{"compound": "monoclinic CuAsF₅", "space_group": "P2₁, no. 4", "method": "r2SCAN+rVV10", "crystal density [g cm⁻³]": 4.12, "E_compound − E_competing phases [meV atom⁻¹]": 23, "atomization energy per atom [eV per atom]": 3.74}
{"compound": "cubic Mg₂RhPt", "space_group": "Fm3̄m, no. 225", "method": "r2SCAN meta-GGA", "mean atomic volume [Å^3/atom]": 15.0}
{"compound": "monoclinic Cs₂Ag₄CdFe₆F₂₆", "space_group": "Cm, no. 8", "method": "r2SCAN meta-GGA", "bulk elastic modulus [GPa]": 45}
{"compound": "orthorhombic Cu₂Mn₃Se₄", "space_group": "Pna2₁, no. 33", "method": "r2SCAN meta-GGA", "crystal density [g cm⁻³]": 5.52, "E_compound − E_competing phases [meV atom⁻¹]": 57, "atomization energy per atom [eV per atom]": 3.69}
{"compound": "monoclinic Cs₂SrSnI₆", "space_group": "C2/m, no. 12", "method": "r2SCAN meta-GGA", "crystal density [g cm⁻³]": 4.34, "E_compound − E_competing phases [meV atom⁻¹]": 11, "atomization energy per atom [eV per atom]": 2.88}
{"compound": "Al2WO6", "space_group": "P-31m", "system": "temperature: 1600", "method": "PET-MAD, by classical dynamics at 300 K", "linear thermal expansivity at 300 K by molecular dynamics using a universal machine-learned force field [ppm/K]": 8.4}
{"compound": "tetragonal MnCoGa", "space_group": "I4̄m2, no. 119", "method": "r2SCAN meta-GGA", "E_form [eV per atom]": 0.06}
{"compound": "monoclinic Li₂RuTaO₆", "space_group": "Pc, no. 7", "method": "r2SCAN meta-GGA", "mean atomic volume [Å^3/atom]": 10.1}
{"compound": "BaAg2MnO6", "space_group": "P-1", "method": "r2SCAN meta-GGA", "crystal density [g cm⁻³]": 5.76, "E_compound − E_competing phases [meV atom⁻¹]": 67, "atomization energy per atom [eV per atom]": 4.12}
{"compound": "CoRhBi2", "space_group": "P-3m1", "method": "OFR2", "mean atomic volume [Å^3/atom]": 19.4}
{"compound": "monoclinic ordered Ba₀.₄Ca₀.₆O", "space_group": "P2₁/m, no. 11", "method": "r2SCAN meta-GGA", "mean atomic volume [Å^3/atom]": 16.7}
{"compound": "cubic WN₂", "space_group": "Pn3̄m, no. 224", "method": "r2SCAN meta-GGA", "mean atomic volume [Å^3/atom]": 13.3, "lab value": "WN2 (R-3m): volume 13.18 Å³/atom (diffraction)"}
{"compound": "Sr3MnO5", "space_group": "Immm", "method": "r2SCAN+U", "calculated minimum direct band gap [eV]": 2.06}
{"compound": "monoclinic Y₂Sc₃Ni₃", "space_group": "C2/m, no. 12", "method": "r2SCAN meta-GGA", "mean atomic volume [Å^3/atom]": 20.3}
{"compound": "Cs2ZrMoO6", "space_group": "Fm-3m", "method": "r2SCAN meta-GGA", "mean atomic volume [Å^3/atom]": 14.3}
{"compound": "monoclinic PbBiIrSe₄Br", "space_group": "C2/m, no. 12", "system": "spin polarisation off", "method": "r2SCAN+rVV10", "crystal density [g cm⁻³]": 7.89, "atomization energy per atom [eV per atom]": 3.48, "density of states at the Fermi level [per eV per atom]": 0.268}